Crystal	Space group	Method	Refractive index	Birefringence	lab value
CsTaB2O6	P-62m	r²SCAN, of the electrons alone, at long wavelengths	1.810	0.050	-
CsBa2Ta3O10	P4/mmm	r²SCAN, of the electrons alone, at long wavelengths	2.013	0.103	-
LiBaRhF6	P312	r²SCAN, of the electrons alone, at long wavelengths	1.545	0.012	-
perovskite terbium scandate	-	r²SCAN, of the electrons alone, at long wavelengths	2.096	0.058	TbScO3 (Pnma): refractive index = 2.11 (film, ellipsometry at 400 nm)